{"formula": "In4Ga4SSe7", "sg": "Cm, monoclinic", "case": "substitutional tin on the gallium site (Sn_Ga) (site 1 of 4), 1 of 8 replaced", "xc": "r2SCAN+D3(BJ)", "substitution energy [eV]": 1.50}
{"formula": "Ga2PSb", "sg": "C2/m, monoclinic", "case": "(010) slab, film 3.7 angstroms in thickness", "xc": "PET-OMat-S (machine-learned potential)", "remark": "doubtful", "surface energy [J/m²]": 0.34}
{"formula": "Ir4Sb3AsS4", "sg": "R3", "xc": "HSE06 hybrid DFT", "volume [Å³ per atom]": 17.8}
{"formula": "Hf2Ti2GeSi7", "sg": "C2, monoclinic", "case": "substitutional arsenic on the germanium site (As_Ge), 1 of 4 replaced", "xc": "r2SCAN+D3(BJ)", "substitution energy [eV]": -0.47}
{"formula": "Sr3Ca3As4P2", "sg": "P-62m, hexagonal", "xc": "DFT-LDA", "remark": "doubtful: it includes the strain energy of another functional's geometry", "formation energy [eV per atom]": -1.16}
{"formula": "Cs2MoOF5", "sg": "I4mm, tetragonal", "xc": "DFT-LDA", "remark": "doubtful: it includes the strain energy of another functional's geometry", "formation energy [eV per atom]": -2.94}
{"formula": "AuCu I", "measured": "a = 2.8, c = 3.67 Å (diffraction)", "xc": "r2SCAN meta-GGA", "remark": "doubtful", "lattice constant a [Å]": 2.851}
{"formula": "FrCsH2O2", "sg": "Cm, monoclinic", "xc": "DFT-LDA", "remark": "doubtful: it includes the strain energy of another functional's geometry", "energy of mixing from FrHO and CsHO in the Cmc21 structure [meV/atom]": 1.106}
{"formula": "MgYSc", "sg": "P4/nmm", "case": "(100) surface, 5.0 Å film", "xc": "SevenNet-l3i5 (machine-learned potential)", "surface energy [J/m²]": 0.78}
{"formula": "ScAgSe2", "sg": "P212121, orthorhombic", "xc": "CHGNet 0.3.0 (machine-learned potential)", "volume [Å³ per atom]": 22.9}
{"formula": "K2Zn3O4", "sg": "C2/c, monoclinic", "case": "substitutional sulfur on the oxygen site (S_O) (site 1 of 2), 1 of 16 replaced", "xc": "HSE06 hybrid DFT", "computed widest gap near the Fermi level [eV]": 3.104, "computed gap between filled and empty levels [eV]": 3.104}
{"formula": "Pd3AuTe8", "sg": "C2/m, monoclinic", "case": "neutral gold-on-palladium antisite defect (Au_Pd) (site 2 of 2), relative to the pure elements, supercell of 36 atoms", "xc": "SevenNet-l3i5 (machine-learned potential)", "remark": "doubtful: the cell, or its vacuum, may be too small for this result", "formation energy [eV]": 0.74}
{"formula": "InAl4N5", "sg": "I-4, tetragonal", "case": "(100) slab, film 3.5 angstroms in thickness", "xc": "HISS", "remark": "doubtful: it includes the strain energy of another functional's geometry", "surface energy [J/m²]": 3.55}
{"formula": "InAl3As2Sb2", "sg": "Cm, monoclinic", "case": "substitutional mercury on the indium site (Hg_In), 1 of 4 replaced", "xc": "vdW-DF", "remark": "doubtful: it includes the strain energy of another functional's geometry", "substitution energy [eV]": 1.13}
{"formula": "BeZn4Te5", "sg": "Cm, monoclinic", "xc": "revTPSS", "volume [Å³ per atom]": 27.1}
{"formula": "SrTiF6 (strontium hexafluorotitanate)", "sg": "Fm-3m, cubic", "case": "substitutional vanadium on the titanium site, 1 of 4 replaced", "xc": "revTPSS", "net spin moment of the cell [μB]": 1, "largest spin moment on one atom [μB]": 0.969}
{"formula": "Co4ZnGa3", "sg": "P4/mmm", "case": "(110) surface, 4.0 Å film", "xc": "DFT (PBEsol)", "mean distance to the nearest neighbour [Å]": 2.402, "distance between the film's outermost nuclei [Å]": 2.879, "shortest distance between two atoms [Å]": 2.354}
{"formula": "BaHOBr", "sg": "Pnma, orthorhombic", "case": "(010) slab, film 4.3 angstroms in thickness", "xc": "r2SCAN meta-GGA", "distance between the film's outermost nuclei [Å]": 3.720, "shortest distance between two atoms [Å]": 0.962}
{"formula": "Zr7C2N5", "sg": "P-1, triclinic", "case": "neutral zirconium vacancy (V_Zr) (next to 6 N), relative to the pure elements, supercell of 28 atoms", "xc": "optB88-vdW", "remark": "doubtful: it includes the strain energy of another functional's geometry", "formation energy [eV]": 3.44}
{"formula": "Hg2Zn2STe3", "sg": "Cm, monoclinic", "case": "(010) slab, film 6.5 angstroms in thickness", "xc": "r2SCAN+D4", "surface energy [J/m²]": 0.28}
{"formula": "RhPt4Pd7", "sg": "P-3m1", "xc": "r2SCAN meta-GGA", "lattice constant a [Å]": 2.755, "lattice constant c [Å]": 27.22}
{"formula": "Co3CuAl2", "sg": "P3m1, trigonal", "case": "(11-20) slab, film 7.8 angstroms in thickness", "xc": "r2SCAN meta-GGA", "density of states within about 0.2 eV of the Fermi level [states/eV per atom]": 0.549, "spin polarisation near the Fermi level [%]": -22.40, "largest spin moment on one atom [μB]": 1.898}
{"formula": "L12 FePd3", "sg": "Pm-3m", "case": "V substituting for Fe, 1 in 8", "xc": "BEEF-vdW", "remark": "doubtful", "net spin moment of the cell [μB]": 31.54}
{"formula": "Co5Ga6", "sg": "Immm, orthorhombic", "case": "(001) slab, film 18.0 angstroms in thickness", "xc": "HSE06 hybrid DFT", "density of states within about 0.2 eV of the Fermi level [states/eV per atom]": 0.271}